At the r2SCAN+U+rVV10 level, MnZr2Cl6 (P-3m1) shows a B_0 of 34 GPa.
According to Meep, on r2SCAN, Nb3VN4 (P-6m2) has a wire-grid extinction ratio (ER) at λ = 365 nm of 45.2 dB and a wire-grid polarizer transmittance at 365 nm of 60 %.
At the r2SCAN with the gap of HSE06, with independent particles level, BaSr2PN (P63/mmc) shows a film extinction coefficient at 248 nm of 2.11 and a n (film, λ = 248 nm) of 2.16.
According to DFT-HSE06, Cs4HgGa12Sb6P4 (I-43m) has a calculated smallest direct gap of 1.43 eV.
According to AMSET without the carriers' screening of phonons (r2SCAN's bands fitted to HSE06's, with spin-orbit coupling), Y2Bi4O8Te (P4/mmm) (temperature: 900, bands: hse06, carriers: electrons, doping: 19) has a μ_n at 900 K from AMSET of 13 cm²/(V s), an electron mobility μ_e at 900 K along the second-highest-mobility axis (AMSET) of 16 cm²/(V s), a relative contribution of polar optical phonons to electron scattering in the pure crystal at 900 K of 98 %, a polar optical phonon scattering rate of electrons in the pure crystal at 900 K of 390.7 per ps, an AMSET-calculated mobility at 900 K for an electron concentration of 10¹⁹ cm⁻³ of 12 cm²/(V s) and an n-type electrical conductivity from AMSET at a carrier density of 10¹⁹ cm⁻³ and T = 900 K of 21 S/cm.
At the r2SCAN+rVV10 level, BiRhSe (P213) shows an average volume per atom of 21.0 Å³ per atom.
According to r2SCAN+rVV10, Ag4CuI5 (P-1) has a lowest phonon frequency ω_min across Γ (acoustic modes excluded) and the cell-doubling q-points in vdW-inclusive r2SCAN of 13 cm⁻¹.
According to r2SCAN with independent particles and HSE06's gap, at long wavelengths, GaPHI (P3m1) has an IPA birefringence Δn(0) in the static limit of 0.002 and a zero-frequency IPA refractive index n(0) of 2.42.
According to vdW-DF3-opt2, Li2Ba2GeSbS2 (P-4m2) has an average volume per atom of 24.2 Å³ per atom.
At the DFT-r2SCAN level, YZr2N3 (P4/nmm) shows a B_0 of 223 GPa.
According to r2SCAN+U, LiFe2F7 (P21/c) (remark: without scattering by spins) has an a-axis lattice thermal conductivity κ_lat at 300 K (r2SCAN+U, phonon BTE) of 2.04 W/m-K, a lattice contribution to the thermal conductivity along b at 300 K (Peierls–Boltzmann equation, r2SCAN with a Hubbard U correction) of 2.56 W/m-K, a r²SCAN+U Boltzmann transport lattice thermal conductivity κ_lat along [001] at 300 K of 3.18 W/m-K, a lattice thermal conductivity along the most conductive direction at 300 K (BTE, r2SCAN+U) of 3.20 W/m-K and an average lattice thermal conductivity of the isotopically pure crystal at 300 K (BTE, r2SCAN+U) of 2.60 W/m-K.
According to DFT-r2SCAN, Fe2OsBe2Si3 (P4/mmm) has a formation energy of -0.26 eV per atom.
At the PBE0 level, YAcO3 (Pnma) shows a calculated band-gap energy of 6.58 eV.
According to r2SCAN+rVV10, the (102) facet of copper(I) selenide (Cu2Se) (Pca21) has a specific surface energy of 0.68 J/m².
At the DFT-PBEsol level, SrPo4Te3 (Pm-3m) shows a formation energy of -0.41 eV per atom.
According to r2SCAN+rVV10, TlSn2Br5(010) (P21/c) (differently terminated) has a specific surface energy of 0.28 J/m².
According to MPB, on r2SCAN with the gap of HSE06, Hf3Ti2SiO12 (I41/a) has a shortest anomalous-dispersion wavelength λ_min of a waveguide of 555 nm.
At the Boltzmann equation in r2SCAN+rVV10 level, Zn3InPSe3 (R3m) (temperature: 300) shows a mean phonon thermal conductivity κ_ph at 300 K calculated using r2SCAN with van der Waals corrections of 13.6 W/m-K, a smallest eigenvalue of the κ_L tensor at 300 K (r2SCAN-BTE) of 11.73 W/m-K, an anisotropy factor κ_lat(max)/κ_lat(min) at T = 300 K from the BTE with the r2SCAN meta-GGA of 1.24, a mean relative spectral width of the phonon modes at 300 K from Boltzmann transport theory at the r²SCAN level of 0.91 % and a proportion of κ_L due to wave-like phonon tunnelling at 300 K (Boltzmann equation, r2SCAN) of 1.48 %.
According to DFT-r2SCAN, K2Ba4Sn7Sb2O24 (P-1) has a calculated band-gap energy of 2.79 eV.
At the DFT-r2SCAN level, Y2Ti4O11 (R-3c) shows a formation energy of -3.43 eV per atom.
According to r2SCAN, intrinsic part, bands filled at 300 K, Ag4Pd4Au2Po4Te7 (R-3m) has a r2SCAN spin Hall conductivity with spin polarization parallel to the spin current of 231 ħ/e S/cm and an intrinsic spin Hall conductivity calculated with r²SCAN of 499 ħ/e S/cm.
At the DFT-HSE06 level, ZrSnSe3 (R-3) shows a calculated smallest direct gap of 1.14 eV. Experiment gives ZrSnSe3 (orthorhombic needle-like phase, Pnma) a band gap of 1.0 eV (single crystal, 300 K, spectroscopic ellipsometry).
According to DFT-r2SCAN, Li3Ge (P63/mcm) has an average volume per atom of 16.8 Å³ per atom.
According to r2SCAN+U, with HSE06's ε∞, manganese metasilicate clinopyroxene has a highest optical phonon frequency for q → 0 including the nonanalytic term of 1105 cm⁻¹ and a Δn(0) of 0.52.
At the DFT-r2SCAN level, Li2Pt3 (P63/mmc) shows a formation energy of -0.52 eV per atom.
At the DFT-r2SCAN level, Cs5Ta2Nb3O10F10(010) (Cm) shows a specific surface energy of 0.16 J/m².
At the DFT-r2SCAN level, SrCa3Sb4S8F4 (P1) shows an average volume per atom of 22.2 Å³ per atom.
At the DFT-r2SCAN level, Pb2HfTiO6 (Pc) shows a formation energy of -2.64 eV per atom.
According to DFT-r2SCAN, La2O2Te5 (Cmcm) has a plasma energy (minimum over polarisation directions) of 0.06 eV, an ω_p,mid/ω_p,max (principal values) of 0.99, a solar absorptance of a flat surface of 34 %, a luminous transmittance in daylight (10 nm film) of 73 %, a plasmonic figure of merit −ε′/ε″ at 633 nm of 4.96 and a reflectivity at 633 nm of 69 %.
At the DFT-r2SCAN level, CsSnBi (Cmc21) shows a magnetic moment per atom of 0.00 μ_B/atom.
According to r2SCAN+rVV10, PtTe (P63/mmc) has an ω_p,mid/ω_p,max (principal values) of 0.75, a solar absorptance of a flat surface of 28 %, a luminous transmittance in daylight (10 nm film) of 28 %, a plasmonic figure of merit −ε′/ε″ at 532 nm of 1.10, a reflectivity at 532 nm of 72 % and a reflectivity difference ΔR between polarisations at λ = 532 nm of 5 points.
According to DFT-r2SCAN, LaAlN2 (Pna21) has an electronic dielectric constant of 6.33, a minimum optical phonon frequency at q = 0 of -6 cm⁻¹ and a highest optical phonon frequency for q → 0 including the nonanalytic term of 788 cm⁻¹.